{"formula": "rhombohedral Pd2Cu3", "sg": "#166", "xc": "DFT (r2SCAN)", "shear modulus [GPa]": 61, "Young's modulus [GPa]": 164}
{"formula": "corundum-type Mg4Ta2O9", "xc": "DD-RSH-CAM with spin-orbit coupling", "calculated DD-RSH-CAM direct–fundamental gap difference Eg,dir − Eg [eV]": 0.00}
{"formula": "rhombohedral Ba4CoO6", "sg": "#167", "xc": "r2SCAN (on a learned potential's structures, which DFT didn't relax again where its forces were small, with any size correction from that potential's own relaxations)", "remark": "here with no correction for the supercell's size", "O vacancy migration barrier along the lowest-energy path [eV]": 0.56}
{"formula": "TbFeAl", "sg": "Amm2", "xc": "DFT (r2SCAN)", "remark": "4f moments left out", "magnetic moment per atom [μB/atom]": 0.0, "expt.": "TbFeAl (MgZn2 type, P63/mmc): saturation moment per atom 2.15 μB"}
{"formula": "orthorhombic ThSn2(0 2 1)", "sg": "#63", "xc": "DFT (r2SCAN)", "specific surface energy [J m⁻²]": 0.9}
{"formula": "tetragonal BaSrZr2O6", "sg": "#123", "xc": "HSE06 with spin-orbit coupling where it matters, at 300 K", "electron density-of-states effective mass (HSE06) [m0]": 0.98}
{"formula": "orthorhombic HfFeAl", "sg": "#38", "xc": "DFT (r2SCAN)", "mean formation energy of a set of vacancies [eV]": 2.20}
{"formula": "cubic Fe64NiSi63", "sg": "#221", "xc": "DFT-PBEsol", "calculated band-gap energy [eV]": 0.0}
{"formula": "α-Cu3V2O8", "sg": "P-1", "xc": "DFT (r2SCAN)", "shear modulus [GPa]": 34, "Young's modulus [GPa]": 87}
{"formula": "monoclinic Sc4Pt2GeAs", "sg": "#6", "case": "H interstitial defect", "xc": "DFT (r2SCAN)", "H–host binding energy for a single guest atom [eV]": 0.17, "ΔV on adding one H atom [Å3]": -2.4, "change in total magnetization of the cell upon insertion of one H atom [μ_B]": 0.00}
{"formula": "PdGeSb", "sg": "P21/c", "xc": "r2SCAN+rVV10", "bulk modulus B [GPa]": 106}
{"formula": "Ho3Ge2Si3", "sg": "P-62c", "xc": "DFT (r2SCAN)", "volumetric mass density [g/cc]": 7.52, "decomposition energy (negative if stable) [meV per atom]": 39, "density of states at the Fermi level [per eV per atom]": 0.22}
{"formula": "triclinic Sr3AgSn12O16", "sg": "#1", "xc": "DFT (r2SCAN)", "formation energy from the elements [eV atom⁻¹]": -1.6}
{"formula": "monoclinic Ca3RhSn3", "sg": "#12", "xc": "DFT (r2SCAN)", "bulk modulus B [GPa]": 53}
{"formula": "Na15Sn4", "sg": "I-43d", "case": "(110) surface", "xc": "RPBE", "remark": "on the second side of (110), O next to Na, H to Na and Sn", "DFT-RPBE H2O dissociation barrier relative to the adsorbed molecule [eV]": 0.44, "RPBE transition-state energy for H2O dissociation [eV]": -0.146, "RPBE dissociative adsorption energy of H2O (adjacent fragments) [eV]": -0.95}
{"formula": "cubic Co2RuSn(3 3 1)", "sg": "#225", "xc": "DFT (r2SCAN)", "vacuum work function [eV]": 4.8}
{"formula": "RuCd3Zn4Sn8Sb16", "sg": "I-4", "xc": "r2SCAN+rVV10", "formation energy from the elements [eV atom⁻¹]": 0.0}
{"formula": "NaSrCaSi4O10F", "sg": "P-1", "case": "(010) surface", "xc": "DFT (r2SCAN)", "specific surface energy [J m⁻²]": 1.0}
{"formula": "Zn2InGaO5", "sg": "P63/mmc", "xc": "hybrid DFT (HSE06)", "atomic volume [Å³ per atom]": 12}
{"formula": "orthorhombic Sr3Cu4Ge4(0 1 3)", "sg": "#71", "xc": "DFT (r2SCAN)", "vacuum work function [eV]": 2.5}
{"formula": "tetragonal Cu2BeGeS4", "sg": "#82", "xc": "hybrid DFT (HSE06)", "calculated band-gap energy [eV]": 2.4}
{"formula": "NH4PbBr3", "sg": "Pnma", "xc": "r2SCAN+rVV10", "magnetic moment per atom [μB/atom]": 0.0}
{"formula": "trigonal barium zinc niobate(01-12)", "sg": "#164", "xc": "DFT (r2SCAN)", "ionization potential [eV]": 5.7}
{"formula": "tetragonal Mg3Zn12SnTe16", "sg": "#119", "xc": "HSEsol", "calculated electronic band gap Eg with SOC included [eV]": 0.70, "volumetric mass density [g/cc]": 5.26, "decomposition energy (negative if stable) [meV per atom]": 52}
{"formula": "trigonal Bi2Sn2S5(0001)", "sg": "#164", "xc": "DFT (r2SCAN)", "remark": "on (0001), nearest to Bi and S", "r2SCAN H2(g) dissociative chemisorption barrier [eV]": 1.628, "DFT-r2SCAN energy of side-by-side H2 dissociation products [eV]": 1.31, "TS energy for H2 bond scission calculated with the r2SCAN meta-GGA [eV]": 1.63}
{"formula": "monoclinic Pd3AuPb2Bi2", "sg": "#8", "xc": "DFT (r2SCAN)", "volumetric mass density [g/cc]": 12.79, "decomposition energy (negative if stable) [meV per atom]": 41, "cohesive energy per atom [eV atom⁻¹]": 3.45, "density of states at the Fermi level [per eV per atom]": 0.39}
{"formula": "stannite copper zinc germanium sulfide", "sg": "#121", "xc": "DFT (r2SCAN)", "atomic volume [Å³ per atom]": 19}
{"formula": "MgSnN2", "sg": "Pna21", "xc": "r2SCANh", "calculated Eg^dir [eV]": 2.26, "volumetric mass density [g/cc]": 5.14, "decomposition energy (negative if stable) [meV per atom]": -103, "expt.": "MgSnN2 (alloy, Fm-3m): band gap 2.3 eV"}
{"formula": "orthorhombic TiPdSi", "sg": "#62", "xc": "DFT (r2SCAN)", "magnetic moment per atom [μB/atom]": 0.0}
{"formula": "tetragonal Tb2PtAl4Si2(1 0 3)", "sg": "#139", "xc": "DFT (r2SCAN)", "specific surface energy [J m⁻²]": 1.4}
{"formula": "hexagonal BaPt5(30-31)", "sg": "#191", "xc": "DFT (r2SCAN)", "specific surface energy [J m⁻²]": 1.4}
{"formula": "zirconium tin carbide MAX phase", "xc": "DFT (r2SCAN)", "⟨γ⟩_Wulff [J m⁻²]": 1.75, "largest {hkl} Wulff area fraction [%]": 42, "flatness of the Wulff polyhedron": 1, "elongation of the equilibrium morphology": 1.25, "Wadell sphericity of the Wulff polyhedron": 0.94, "E_form (5 nm NP) [eV atom⁻¹]": -0.627}